Crystal, Space group, Functional, Remark, Theoretical energy gap [eV], lab value
NiPdP4, P-1, HSE06 hybrid DFT, -, 0.8, -
ScAl9N10, P3m1, HSE06 hybrid DFT, -, 4.2, -
GeSb₂Br₂, No. 164, DD-r2SCANH with spin-orbit coupling, -, 0.9, -
OsAl6, Cmcm, r2SCAN meta-GGA, -, 0.0, -
Zn2In2GaAs3Te2, C2, DD-r2SCANH with spin-orbit coupling, -, 1.1, -
SrLuGaSiO6, P21/c, HSE06 hybrid DFT, -, 5.9, -
AgAsS₂, No. 2, DFT (PBEsol), -, 0.9, "AgAsS2 (C2/c): band gap = 1.95 eV (powder, diffuse reflectance absorption edge)"
La₃NdO₆, No. 206, HSE06 hybrid DFT, 4f levels left out, 4.7, -
Mg₇O₆F₂, No. 164, HSE06 hybrid DFT, -, 6.6, -
K4LaBi3S8, R-3m, r2SCAN+rVV10, -, 1.9, -
scandium aluminate perovskite, -, HSEsol, -, 6.6, -
TiMoGa₆, No. 123, r2SCAN meta-GGA, -, 0.0, -
IrPt, P4/nmm, r2SCAN meta-GGA, -, 0.0, -
RbY₄Ge₅, No. 63, DFT (PBEsol), -, 0.0, -
Bi2CdS4, C2/m, DD-r2SCANH with spin-orbit coupling, -, 1.6, -
cadmium orthoborate, No. 2, r2SCAN meta-GGA, -, 2.2, -